Simulation summary

Formula, Space group, System, Theory, Result, experimental value
LiAgAl2Te4, I-4, -, r2SCAN+rVV10, shear modulus μ 16 GPa; Young modulus 42 GPa, -
θ-Al2O3, C2/m, -, "r2SCAN, Reuss's bound at 300 K", "BR (300 K, r2SCAN) 197.9 GPa", Al2O3 (phase not stated): bulk modulus 253 GPa
LaCuO3, Pnma, -, r2SCAN+U, volume 12.8 A^3/atom, LaCuO3 (P4/mmm): volume 11.59 Å³/atom (diffraction)
Re2Al, I4/mmm, (107) slab, r2SCAN meta-GGA, surface formation energy 3.12 J m-2, -